ScGaAl2N4 (Pmm2) | optB88-vdW | calculated bandgap 2.8 eV
Pt2Cu3 (R-3m), +2.4% biaxial strain in the (0001) plane | vdW-DF-C09 | density of states within about 0.2 eV of the Fermi energy 0.395 states/eV per atom | E_strained − E_unstrained 17.71 meV per atom | mean in-plane stress (negative in compression) 8.409 GPa
Sn5PbAs6 (Cm) | r2SCAN+D3(BJ) | average Pb-site bond length (4 nearest neighbors) 2.772 angstrom
K2HgBr3Cl (Cm) | r2SCAN+SOC | volume per atom 33 Å3/atom
Rb2InBiCl6 (R3) | PET-MAD-S 1.6 (machine-learned potential) | Hill shear modulus 5.92 GPa | VRH Young's modulus 15.79 GPa | elastic stiffness constant C11 26.51 GPa | elastic stiffness constant C12 15.37 GPa | elastic stiffness constant C13 12.17 GPa | elastic stiffness constant C33 16.57 GPa
W3Li2 (I4/mmm) | LDA | volume per atom 15 Å3/atom
SnSi3 (Pmma) | rMS-RPBEl | volume per atom 24 Å3/atom
Th4N4BrF3 (I4mm) | PBEsol (remark: without LO-TO splitting) | highest optical phonon frequency at Γ 676 cm⁻¹
AgCuFe2O4 (P-6m2) | optB88-vdW | magnetic moment per atom 0.3 μB/atom
HfZr3O8 (P1) | vdW-DF (remark: doubtful: it includes the strain energy of another functional's geometry) | alloy formation enthalpy from the P21/c parent compounds HfO2 and ZrO2 0.571 meV per atom
BaPdIn2 (Cmcm) | HSE06 | volume per atom 28 Å3/atom
Ni2In3 (P-3m1) | HSE06 (remark: without LO-TO splitting) | highest optical phonon frequency at Γ 201 cm⁻¹
TiMo2Si2C5 (R3m) | LDA | ΔEf 0.1 eV/atom
Nb2WSi6 (C222), on the lattice of V2WSi6 | r2SCAN | min. optical phonon freq. at Γ (imag. as negative) 156.8 cm⁻¹
AgAuSrSnCl6 (R3) | r2SCAN | effective mass of electrons 0.77 m0
SnBrI3 (P21), at 1 GPa | rVV10 | min. optical phonon freq. at Γ (imag. as negative) 16.64 cm⁻¹
Ni3Sn2Pb (R32) | PBEsol | K0 120 GPa
Ta2Al5Co (Cmmm) | PBEsol (remark: not the ground state) | alloy formation enthalpy from the I4/mmm parent compounds TaAl3 and TaCo3 127.6 meV per atom | Poisson's ratio (Voigt–Reuss–Hill average) 0.267 | isotropic aggregate VP 5.718 km s⁻¹ | isotropic aggregate VS 3.223 km s⁻¹ | ΘD (elastic) 431.4 K
Ru2PtNi (Pmmm) | r2SCAN | density of states within about 0.2 eV of the Fermi energy 1.359 states/eV per atom | mean Fermi velocity ⟨vF⟩ 3.106 10⁵ m/s
K3Ta2BiO9 (P-3m1), +2.25% biaxial strain in the (0001) plane, other dimensions held | HSE06 | average nearest-neighbour interatomic distance 2.188 angstrom | min. O–1NN distance 2.001 angstrom | longest O–neighbour distance in the first coordination sphere 2.113 angstrom
β-HgS (F-43m) | r2SCAN | highest zone-center phonon frequency of the computed cell 269.7 cm⁻¹
MnInSn (Pmmm) | PBEsol | isotropic aggregate VP 3.946 km s⁻¹ | isotropic aggregate VS 2.225 km s⁻¹ | ΘD (elastic) 268.9 K
Mg2HgBN3 (P63/mmc) | GAM | volume per atom 15 Å3/atom
orthorhombic GeS (Pnma), +1.6% uniaxial strain along [001] | LDA (remark: doubtful: it relaxed to a cell whose proportions differ from the given one's by over 8%) | volume per atom 19 Å3/atom [observed: unstrained GeS (Pnma): volume 20.48 Å³/atom (diffraction)]
Hf2GaC (R-3m), -1.5% uniaxial strain along [11-20] | HSE06 | calculated bandgap 0.0 eV
TaP (I41md), -0.8% uniaxial strain along [110] | r2SCAN | lattice parameter a 3.309 angstrom | c 11.45 angstrom | calculated density 11.23 g/cc | average nearest-neighbour interatomic distance 2.520 angstrom | min. Ta–1NN distance 2.520 angstrom | longest Ta–neighbour distance in the first coordination sphere 2.537 angstrom [observed: unstrained TaP (I41md): density 11.143 g/cm³ (X-ray); unstrained TaP (NbAs type, I41md): a = 3.319, c = 11.341 Å]
BaCaPBr (R3m) | PBEsol | directionally averaged long-wavelength refractive index 2.459
Hf2S2SeTe (P3m1) | rev-vdW-DF2 | density of states within about 0.2 eV of the Fermi energy 0.239 states/eV per atom
SrZnSb (C2/m) | PBEsol (remark: doubtful) | static dielectric constant ε0 23
SrAgGaN (P4/nmm), on the lattice of SrCuGaN | optB88-vdW (remark: doubtful) | density of states within about 0.2 eV of the Fermi energy 0.229 states/eV per atom
BaMgGa (P4/nmm) | r2SCAN | ρ × λ parallel to the c axis 231.1 10⁻¹⁶ Ω m²
RbKCd2Sb2 (P-3m1) | PBEsol | K0 24 GPa